Simulation summary

crystal, space group, system, functional, remark, ω_max(Γ) [cm-1], observed
SrHg3Ga, "I4mm, tetragonal", lattice fixed to that of SrZn3Ga, DFT (PBEsol), without LO-TO splitting, 292, -
orthorhombic SiS2, -, -1.5% strain applied along the [100] axis, rev-vdW-DF2, without LO-TO splitting, 600, "unstrained SiS2 (bulk chain structure of edge-sharing tetrahedra, Ibam): highest zone-centre phonon 630 cm⁻¹ (Raman)"
ordered In0.5Al0.5GaS3, "Cm, monoclinic", -, MACE-MPA-0+D3(BJ) (machine-learned potential), without LO-TO splitting, 371, -
WPt2Ni, "I-4m2, tetragonal", -, HSE06 hybrid DFT, without LO-TO splitting, 218, -
YCuS2, "P2/m, monoclinic", -, PET-OMat-S (machine-learned potential), without LO-TO splitting, 323, -
BaZn2Al2, "P4/mmm, tetragonal", -, optPBE-vdW, without LO-TO splitting, 232, -
HfZrGe2O8, I-4, -, DFT (PBEsol), without LO-TO splitting, 768, -
LaCo3Pd2, Cmmm, -3% uniaxial strain along [010], HSE06 hybrid DFT, "doubtful: the cells may be in different spin or electronic states, so their differences needn't come from the stated change; without LO-TO splitting", 303, -
TaNb2Si2C5, "P3m1, trigonal", -, SevenNet-0 (machine-learned potential), without LO-TO splitting, 812, -
ordered Cd0.2Hg0.8Se0.6Te0.4, "Imm2, orthorhombic", "+1.6% biaxial strain in (001), no Poisson relaxation", r2SCAN meta-GGA, without LO-TO splitting, 157, -
BaAg2Si2, "I4/mmm, tetragonal", "+2% biaxial strain in (110), no Poisson relaxation", DFT (PBEsol), without LO-TO splitting, 314, -
Ca3Hg2Ga, P4/mmm, on the lattice of Ca3Ag2Ga, DFT (PBEsol), without LO-TO splitting, 184, -
Cs2SeCl4Br2, "I4/mmm, tetragonal", "(001) biaxial strain, ε = -1.5%", r2SCAN meta-GGA, without LO-TO splitting, 261, -
ordered In0.25Ga0.5Al0.25Sb, "I-4, tetragonal", +3% strain applied along the [110] axis, PET-MAD-S 1.6 (machine-learned potential), without LO-TO splitting, 296, -
NiAuPb2, "P-3m1, trigonal", "(10-10) biaxial strain, ε = -2.4%", HSE06 hybrid DFT, without LO-TO splitting, 225, -
Sr2TaO4, "I4/mmm, tetragonal", at 2 gigapascals, DFT (PBEsol), without LO-TO splitting, 670, -
WSe3, "Pm-3m, cubic", "(001) biaxial strain, ε = +2.4%", PET-OMAD-S (machine-learned potential), without LO-TO splitting, 255, -
InAl2NAs2, "Imm2, orthorhombic", -, PET-MAD-S 1.6 (machine-learned potential), without LO-TO splitting, 702, -
K2PtCl4, "P4/mmm, tetragonal", -, r2SCAN meta-GGA, without LO-TO splitting, 329, highest zone-centre phonon 333 cm⁻¹ (vibrational spectroscopy)
MnNi3Ga2, P-3m1, -, SevenNet-0 (machine-learned potential), without LO-TO splitting, 226, -
rutile SnO2, -, +0.8% strain applied along the [110] axis, HISS, without LO-TO splitting, 808, "unstrained SnO2 (rutile, P42/mnm): highest zone-centre phonon 782 cm⁻¹ (single crystal, B2g)"
Li5CuO4, "C2/m, monoclinic", "-1.5% biaxial strain in (100), no Poisson relaxation", HSE06 hybrid DFT, without LO-TO splitting, 671, -
RbLiCdF6, "P312, trigonal", -, WC, without LO-TO splitting, 418, -
CdBe3STe3, "R3m, rhombohedral", -, DFT (PBEsol), without LO-TO splitting, 501, -